First-principles data

r2SCAN+rVV10 predicts that Mn3Pd (space group No. 221) (remark: not the ground state) has a calculated bandgap of 0.00 eV.
DFT (PBE) gives CdNi3O4 (space group No. 221) (+1% strain along [111], no Poisson relaxation) a DOS within ~0.2 eV of E_F of 0.214 states/eV per atom.
RPBE gives alpha-GeTe (space group R3m) a volume of 29.6 A^3/atom. When GeTe (Fm-3m) is measured, the volume is 27.27 Å³/atom (diffraction).
DFT (PBE) predicts that NaPS3 (space group No. 12) has a theoretical density of 1.980 g/cm3, a mean nearest-neighbour distance of 2.210 Å, a lattice parameter a of 11.49 Å, a cell parameter along the b axis of 8.048 Å, a cell length c of 6.688 Å and a lattice angle β of the conventional cell of 125.5 °.
DFT (PBE) gives ScCu2GaO4 (space group P-3m1) a ΔE_f of -1.83 eV/atom.
DFT (PBEsol) predicts that anatase-type O2Zr (space group No. 141) (remark: without LO-TO splitting) has a highest Γ-point phonon frequency of 616 1/cm. When O2Zr (monoclinic, P21/c) is measured, the highest zone-centre phonon is 757 cm⁻¹ (highest Raman-active mode, Raman spectroscopy).
DFT (PBEsol) predicts that O4PdY2 (space group No. 139) has a ΔE_f of -2.69 eV/atom.
DFT (PBE) gives Rb2PbSnBr6 (space group P4/mmm) a theoretical density of 3.873 g/cm3, a mean nearest-neighbour distance of 3.193 Å, a lattice parameter a of 5.939 Å, a cell length c of 11.87 Å and a ⟨d⟩ from the Br site to its 2 NNs of 2.969 Å.
MACE-MPA-0 (machine-learned potential) predicts that MgO3Pb (space group No. 161) has a frequency of the lowest Γ-point optical mode (negative values denote imaginary frequencies) of 118.0 1/cm.
PET-MAD-S 1.6 (machine-learned potential) gives ordered Ge0.25Si0.75O2 (space group No. 12) (6 GPa) a volume of 8.0 A^3/atom.
DFT (PBEsol) gives H6HgPb2 (space group No. 139) a ΔE_f of 0.43 eV/atom.
DFT-LDA gives Pb8S3Se3Te2 (space group Pm) an average electron effective mass of 0.37 m0.
MACE-MPA-0 (machine-learned potential) gives Sr2RuPbO6 (space group P4/mmm) a frequency of the lowest Γ-point optical mode (negative values denote imaginary frequencies) of -117.0 1/cm.
LAK gives Mg2O2SbSc (space group No. 139) (4 GPa) a DOS within ~0.2 eV of E_F of 0.020 states/eV per atom.
SevenNet-l3i5+D3(BJ) (machine-learned potential) gives F6LuSc (space group No. 164) a K_0 of 98 GPa.
DFT (PBE) gives Fe3O6Ti (space group No. 146) ((0001) in-plane biaxial strain of +1%) a magnetic moment per atom of 0.40 Bohr magnetons per atom.
r2SCAN meta-GGA gives Al5P2As3 (space group Imm2) a direction-averaged hole mass m_h (harmonic mean) of 0.408 m0.
PBE+D3(BJ) predicts that ordered GaTe0.5Se0.5 (space group No. 160) ((0001) in-plane biaxial strain of +2%) has a calculated bandgap of 0.20 eV. Experimentally, GaTe0.5Se0.5 (alloy, monoclinic, C2/m) has a band gap of 1.8 eV (nanostructure, photoluminescence).
DFT (PBE) predicts that BC2N (space group No. 25) has a lattice parameter a of 2.536 Å, a cell parameter along the b axis of 2.564 Å, a cell length c of 3.642 Å, a theoretical density of 3.425 g/cm3 and a mean nearest-neighbour distance of 1.551 Å.
DFT (PBE) predicts that a nanosheet of S2Sb2SnTe2 (biaxially strained in plane by +2%) (remark: doubtful) has an electron affinity of 4.90 eV.
TPSS gives TaNbAs2 (space group R-3m) a DOS within ~0.2 eV of E_F of 0.861 states/eV per atom and a Fermi velocity averaged over the Fermi surface of 4.906 10⁵ m/s.
PBE+U gives La4AgCrO8 (space group Cmmm) a largest single-site spin moment (m_max) of 2.890 μ_B.
DFT (PBEsol) predicts that CaZnO2 (space group P-4m2) (-0.75% biaxial strain in the (001) plane) has a strain component in the direction normal to (001) of 2.249 %.
r2SCAN meta-GGA gives As2IS4Sc (space group No. 123) (in the unit cell of ScSb2S4I) a DOS within ~0.2 eV of E_F of 0.520 states/eV per atom.
DFT (PBE) gives CMn4P2 (space group No. 189) a magnetic moment per atom of 1.02 Bohr magnetons per atom.
BLYP predicts that rock-salt GeSe (space group No. 225) has a calculated bandgap of 0.36 eV. Experimentally, GeSe (orthorhombic, Pnma) has a band gap of 1.16 eV.
vdW-DF2 predicts that NbTaSeTe3 (space group P3m1) has a ΔE_f of -0.35 eV/atom.
DFT (PBEsol) predicts that AgCl (space group No. 216) (remark: without LO-TO splitting) has a highest Γ-point phonon frequency of 143 1/cm. Experiment gives AgCl (Fm-3m) a highest zone-centre phonon of 105 cm⁻¹ (290 K, far-infrared reflection).
DFT (PBEsol) gives fcc Ni ((001) in-plane biaxial strain of -1.5%) a DOS within ~0.2 eV of E_F of 1.679 states/eV per atom, a Fermi velocity averaged over the Fermi surface of 2.837 10⁵ m/s, a spin polarization ratio near the Fermi energy of -79.49 % and a largest single-site spin moment (m_max) of 0.713 μ_B. In experiments on unstrained Ni (fcc, Fm-3m), the ordered moment is 0.6 μB (for Ni, 0 K, neutron diffraction).
DFT (PBE) gives a nanosheet of As2Se3 (uniaxial ε = +0.8% along the shortest lattice translation) an E_vac − E_VBM of 4.98 eV.
WC gives O6RuSr2Ti (space group No. 127) a DOS within ~0.4 eV of E_F of 0.295 states/eV per atom, a spin polarization ratio near the Fermi energy of -14.95 % and a largest single-site spin moment (m_max) of 0.797 μ_B.
SevenNet-0 (machine-learned potential) predicts that half-Heusler BiLuPt (space group No. 216) has a ΔE_f of -1.01 eV/atom.